Simulation summary

trigonal InAl₃N₂As₂ (P3m1, no. 156) / r2SCAN / volume 17.4 Å³/atom
tetragonal Nb₅In (P4/mmm, no. 123) / PET-MAD-S 1.6 (machine-learned potential) / volume 18.8 Å³/atom
RbYSeTe (R3m) / rev-vdW-DF2 / volume 33.3 Å³/atom
rhombohedral In₃GaN₄ (R3̄m, no. 166) / PET-OMat-S (machine-learned potential) / volume 12.2 Å³/atom
monoclinic Pb₃ZnSTe₂Se (Pm, no. 6), -1.2% axial strain in the [001] direction / r2SCAN / volume 31.2 Å³/atom
rhombohedral MgPb₃SnS₅ (R3m, no. 160) / r2SCAN / volume 24.4 Å³/atom
orthorhombic SrCaMgAsP (Cmc2₁, no. 36) / LDA / volume 24.1 Å³/atom
trigonal Sn₃Ge₂Si₃ (P3m1, no. 156), under an applied pressure of 2 GPa / PET-OMat-S (machine-learned potential) / volume 25.8 Å³/atom
orthorhombic Al₃Ni₂ (Immm, no. 71), biaxial ε_∥ = +1%, (100) plane / PET-MAD-S 1.6 (machine-learned potential) / volume 13.2 Å³/atom
orthorhombic HfLuB₄ (Pmmm, no. 47) / r2SCAN / volume 10.5 Å³/atom
LaPdGa2Al4 (P4/mmm) / r2SCAN / volume 18.9 Å³/atom
cubic MoSi (Pm3̄m, no. 221) / LDA / volume 13.6 Å³/atom
orthorhombic Al₃P₂As (Pmm2, no. 25) / PBEsol / volume 21.2 Å³/atom
rhombohedral InAl₄PAs₄ (R3m, no. 160), -1.5% axial strain in the [0001] direction / r2SCAN / volume 23.2 Å³/atom
trigonal Ti₃S₂Se₄ (P3m1, no. 156) / optB88-vdW / volume 21.7 Å³/atom
monoclinic HfZrS₂Se₂ (Cm, no. 8), +3% axial strain in the [010] direction / rVV10 / volume 24.8 Å³/atom
tetragonal Tl₃BiTe₄ (I4/mmm, no. 139) / HSE06 / volume 33.5 Å³/atom
rhombohedral KLiNb₂O₆ (R3m, no. 160) / MACE-MPA-0 (machine-learned potential) / volume 13.4 Å³/atom
hexagonal SnAs (tin arsenide) (P6₃/mmc, no. 194) / vdW-DF3-opt1 / volume 23.9 Å³/atom
hexagonal Hf₂AlB₆ (P6/mmm, no. 191) / MS2 / volume 9.4 Å³/atom
InNbO4 (P2/c) / CHGNet 0.3.0 (machine-learned potential) / volume 12.7 Å³/atom; vs experiment: volume 11.96 Å³/atom (diffraction)
orthorhombic GaAlAs₂ (Pmm2, no. 25) / r²SCAN+D4 / volume 22.6 Å³/atom
MoAs2 (C2/m), +1.5% uniaxial strain along [001] / PBEsol / volume 16.7 Å³/atom; vs experiment: unstrained MoAs2 (C2): volume 16.77 Å³/atom (diffraction)
NaCaLuH6 (P-6) / r²SCAN+rVV10 / volume 10.6 Å³/atom